formula, symmetry, case, functional, remark, result, observed
tetragonal MgHg4O5, I4/m, lattice fixed to that of MgCd4O5, DFT-LDA, -, density of electronic states g(E) within roughly 0.2 eV on either side of the Fermi level 0.255 states/eV per atom, -
Ag2VPO6, C2/m, +1% biaxial strain in the (010) plane, DFT-LDA, -, computed smallest valence-to-conduction band gap at the same k-point 1.921 eV, -
rhombohedral Nb2W3Al, R-3m, -, r2SCAN meta-GGA, -, ρ_ph(300 K) in the ab plane 19.71 μΩ·cm; 300 K lattice-scattering resistivity along c 20.66 μΩ·cm; electron-phonon interaction constant lambda 0.323; electron MFP at room temperature 6.940 nm, -
tetragonal Ga2SbS4, I4/m, biaxially strained by +0.8% in the (001) plane, HSE06 hybrid DFT, without LO-TO splitting, maximum zone-center phonon frequency (no LO-TO splitting) 395 cm^-1, -
delafossite RhPdO2, -, under uniaxial strain of -1% in the [11-20] direction, PET-OMat-S (machine-learned potential), -, atomic volume 12.3 Å3/atom, -
orthorhombic YCoGa2, Cmcm, -, HSE06 hybrid DFT, -, computed energy band gap 0.00 eV, -
Pb2SnSe2Te, Immm, -, HSE12s, doubtful: the gap is so narrow that the bands may be crossed or inverted, computed energy band gap 0.09 eV, -
α-rhombohedral boron, -, +2.4% biaxial (0001) strain at constant perpendicular cell length, HISS, -, computed smallest valence-to-conduction band gap at the same k-point 3.195 eV, "B (amorphous): smallest direct gap 1.38 eV (film, from spectral dependence of imaginary permittivity, optical constants)"
orthorhombic CaHg2, Imma, -, PET-OMat-S (machine-learned potential), without LO-TO splitting, maximum zone-center phonon frequency (no LO-TO splitting) 175 cm^-1, -
orthorhombic mercury(I) iodide (HgI), Cmme, -, r²SCAN+D3(BJ), doubtful: it relaxed to a cell whose proportions differ from the given one's by over 8%, atomic volume 38.3 Å3/atom, "HgI (I4/mmm): volume 34.92 Å³/atom (150 K, diffraction)"
tetragonal Ba2CdWO6, I4/m, under 4 GPa pressure, r2SCAN meta-GGA, -, computed smallest valence-to-conduction band gap at the same k-point 3.805 eV, -
Cd6Te5Se, P31m, -, DFT (PBEsol), doubtful, ε_s 11.5, -
monoclinic Sb2SO6, C2/c, -2.25% biaxial (010) strain at constant perpendicular cell length, PBE0-1/3, -, computed energy band gap 5.59 eV, -
tetragonal YMn2GeSi, I4mm, -, rMS-RPBEl, -, total magnetic moment per atom 0.85 μB per atom, -
baddeleyite titania, -, -, LAK, -, atomic volume 9.9 Å3/atom, volume 8.68 Å³/atom (diffraction)
HfNi2P2, P-3m1, -, HSE06 hybrid DFT, -, lowest q = 0 optical phonon frequency ν_opt (minus sign if imaginary) 128.7 cm^-1, -
rhombohedral Al4P3As, R3m, -, PET-OMat-S (machine-learned potential), without LO-TO splitting, maximum zone-center phonon frequency (no LO-TO splitting) 450 cm^-1, -
tetragonal W2TaMo3, P4mm, -, DFT (PBEsol), -, ρ_0λ within the basal plane 7.952 10⁻¹⁶ Ω m²; c-axis resistivity–mean free path product 8.081 10⁻¹⁶ Ω m²; Poisson's ratio (Voigt–Reuss–Hill average) 0.300; v_L (polycrystal) 5.585 km s⁻¹; polycrystalline shear wave velocity 2.986 km s⁻¹; Debye temperature from elastic constants 395.8 K, -
hexagonal SrHOI, P63mc, -, SevenNet-0 (machine-learned potential), -, C44 8.28 GPa; Poisson's ratio (Voigt–Reuss–Hill average) 0.316; v_L (polycrystal) 3.451 km s⁻¹; polycrystalline shear wave velocity 1.789 km s⁻¹; Debye temperature from elastic constants 208.2 K, -
tetragonal Mg2Zn2SeTe3, P-4m2, -, vdW-DF, without LO-TO splitting, maximum zone-center phonon frequency (no LO-TO splitting) 294 cm^-1, -
orthorhombic In3PAsN, Imm2, -, DFT (PBEsol), -, atomic volume 22.4 Å3/atom, -
Cd2MnI2Cl4, C2/m, -, DFT-LDA, doubtful, hole effective mass m_h* harmonically averaged over directions 1.241 m_0, -
cubic Sc3InO, Pm-3m, -, r2SCAN meta-GGA, -, ρ 5.062 g cm⁻³; average nearest-neighbor distance 2.401 Å; unit-cell parameter a 4.434 Å; average In-site bond length (12 nearest neighbors) 3.135 Å, -
CrMoSi3C5, R3m, -, r2SCAN meta-GGA, -, lowest q = 0 optical phonon frequency ν_opt (minus sign if imaginary) 95.15 cm^-1, -